First-principles data

Calculations on LiMgHgBi (F-43m) with DFT (r2SCAN) yield an enthalpy of formation of -0.35 eV/atom. With hybrid DFT (HSE06), we obtain for rhombohedral perovskite BiAlO3 a calculated E_gap of 4.23 eV. Calculations on Na2YScTe4 (P2/m, monoclinic) with hybrid DFT (HSE06) yield an ω_max(Γ) of the simulation cell of 231.8 cm-1. With MACE-MPA-0 (machine-learned potential), we obtain for Rh3CuAl2 (P4/mmm, tetragonal) a bulk modulus K of 190 GPa. Calculations on GaB4As4Sb (I-4) with DFT (PBEsol) yield a static dielectric constant κ of 12.0. With hybrid DFT (HSE06), we obtain for RbLaHgBr6 (P312, trigonal) (pressurized to 1 GPa) a calculated minimum direct band gap of 3.345 eV. With N12, we obtain for WMo6 (R-3m, rhombohedral) a DOS near E_F (about ±0.2 eV) of 0.605 states/eV per atom. Calculations on Sc2Ni2Si (Immm) (-0.75% biaxial strain in the (001) plane) with DFT (LDA) yield a DOS near E_F (about ±0.2 eV) of 0.799 states/eV per atom, an energy relative to the unstrained structure of 1.465 meV/atom and an average in-plane stress (σ_xx + σ_yy)/2 (tensile > 0) of -2.045 GPa. Calculations on Ga3BP4 (P-4m2, tetragonal) with hybrid DFT (HSE06) yield a calculated minimum direct band gap of 1.365 eV. With DFT (PBEsol), we obtain for SrScPO (Pmc21, orthorhombic) a calculated E_gap of 1.27 eV. With PET-OMat-S (machine-learned potential), we obtain for CrMoPd8 (P4/m) (remark: not the ground state) a bulk modulus K of 163 GPa. Calculations on Mo3Rh5 (Amm2) with MACE-MPA-0 (machine-learned potential) yield a bulk modulus K of 283 GPa. With r2SCAN+D3(BJ)-ATM, we obtain for stannite Cu2ZnSnS4 a mean atomic volume of 19.6 A^3/atom. When Cu2ZnSnS4 (I-4) is measured, the volume is 20.02 Å³/atom (293 K, diffraction). Calculations on HfCoNiSi3 (R3m, rhombohedral) (-1% equibiaxial strain in (0001)) with PET-OMAD-S (machine-learned potential) (remark: without LO-TO splitting) yield a highest Γ-point phonon frequency of 352 cm-1. With DFT (r2SCAN), we obtain for Ti3ZnAlIn (I4/mmm, tetragonal) an enthalpy of formation of -0.30 eV/atom. With AM05, we obtain for AuSn2 (Pnnm, orthorhombic) an enthalpy of formation of -0.16 eV/atom. Measurements on AuSn2 (Pbca) find a formation enthalpy of -42.5 kJ/mol (by solution calorimetry). With DFT (r2SCAN), we obtain for NbPtGa (F-43m, cubic) an enthalpy of formation of -0.73 eV/atom. Calculations on In2Ga2N3As (Cm) with DFT (LDA) yield a DOS near E_F (about ±0.4 eV) of 0.123 states/eV per atom. With r2SCAN+D3(BJ), we obtain for 3R-WS2 (R3m) (+3% shear strain between [1-100] and [11-20]) an energy relative to the unstrained structure of 5.002 meV/atom and a shearing stress of 2.967 GPa. With rev-vdW-DF2, we obtain for ordered Cs2AgTa0.5Nb0.5Se4 (F222, orthorhombic) a mean atomic volume of 35.6 A^3/atom. With hybrid DFT (HSE06), we obtain for BaGa5 (P6/mmm, hexagonal) an enthalpy of formation of -0.30 eV/atom. Calculations on Ag4C2S3O3 (Pm, monoclinic) with DFT (PBEsol) (remark: doubtful: the cell and its end members may not have kept one structure) yield a formation energy referenced to the P21/m phases of Ag2CO3 and Ag2CS3 of -23.65 meV/atom. Calculations on BaSrMnTeO6 (F-43m, cubic) with DFT (PBEsol) (remark: not the ground state) yield a Debye temperature derived from elastic moduli of 383.0 K. Calculations on Y4AsBiSb2 (Cmmm, orthorhombic) (-2.4% equibiaxial strain in (001)) with OFR2 yield a DOS near E_F (about ±0.2 eV) of 0.137 states/eV per atom, an energy relative to the unstrained structure of 15.25 meV/atom and an average in-plane stress (σ_xx + σ_yy)/2 (tensile > 0) of -3.557 GPa.